Computed values

r2SCAN+rVV10 gives monoclinic Rb2ZrO3 (rubidium metazirconate) in C2/m a V/N of 16.8 A^3/atom.
r2SCAN+D4 predicts that orthorhombic C2ONSF in Pnma has a V/N of 15.5 A^3/atom. As measured, C2ONSF (Pnma) has a volume of 16.34 Å³/atom (293 K, diffraction).
HSE predicts that monoclinic LiAgCdO2 in C2/m has a calculated band gap of 1.91 eV.
a study of an altermagnet's splitting in HSE06 (with r2SCAN's k-mesh correction) predicts that Ba3ZnMn2O6 in C2 (remark: from a coarse k-mesh) has a mean AM spin splitting at the HSE06 level of 0.069 eV.
r2SCAN+D4 gives triclinic Si5Te8I2Br2 in P1 (anion: Te) an energy change on hydrolysis to give H2Te of -0.99 eV per H₂O.
HSE gives triclinic Nb2O2BrF5 in P1 a calculated band gap of 2.95 eV.
GGA-PBEsol predicts that LiVNi2Sb2 in R3m has a V/N of 16.1 A^3/atom.
an optimally tuned hybrid (PBE-based) predicts that tetragonal NaMgSb in P4/nmm has a tuned amount of Fock exchange in the short range of 32.5 % and a position variance ⟨r²⟩ − ⟨r⟩² of the tuning Wannier function of 3.66 Å².